First-principles data

- Li6MnN4 (P-43m), j: 0.1, double counting: fixed, bands: r2scan, kelvin: 600: r²SCAN+DMFT at 600 K with J = 0.1 eV and a fixed double counting, paramagnetic paramagnet's gap by DMFT 0.0 eV, mass enhancement by DMFT 1.45, electronic heat capacity coefficient γ by DMFT, per formula unit 28.1 mJ/(mol K²), paramagnet's largest lasting local moment along one axis by DMFT 0.45 μB, largest instantaneous local moment along one axis by DMFT 1.67 μB
- Nb-Pd-Zn compound NbPdZn2 (P4/mmm, tetragonal): DFT (r2SCAN) volume 15.3 Å³/atom
- yttrium aluminum silicide Y2AlSi2 (Immm, orthorhombic): DFT (r2SCAN) volume 20.4 Å³/atom; vs lab value: volume = 20.17 Å³/atom (diffraction)
- silver niobium oxide AgNbO4 (P2/c, monoclinic): DFT (r2SCAN) density 6.01 g/cm³, energy above competing phases 126 meV/atom, cohesive energy 5.07 eV/atom
- ThSeS (Pnma, orthorhombic): DFT (r2SCAN) density 7.94 g/cm³, energy above competing phases -53 meV/atom, cohesive energy 6.03 eV/atom
- ordered Hg0.4Cd0.6Se (R-3m, rhombohedral): r²SCAN+rVV10 energy of formation -0.43 eV/atom
- Ca-Mg-Ag-Bi compound CaMgAg2Bi2 (P21/m, monoclinic): r²SCAN+rVV10 energy of formation -0.36 eV/atom
- barium hafnium oxide Ba3HfO5 (Aem2, orthorhombic): DFT (r2SCAN) calculated band gap 2.65 eV
- Y-Mo compound YMo5 (P6/mmm, hexagonal): DFT (r2SCAN) calculated band gap 0.00 eV
- platinum iridium oxide Pt2IrO6 (C2/m, monoclinic): DFT (r2SCAN) volume 11.1 Å³/atom
- Am-Co compound AmCo2 (I41/amd, tetragonal): DFT (r2SCAN) (remark: the magnetic order is undecided) net moment 1.36 μB/atom
- Nb2Ni3P4 (P-62m): r²SCAN+rVV10 energy of formation -0.62 eV/atom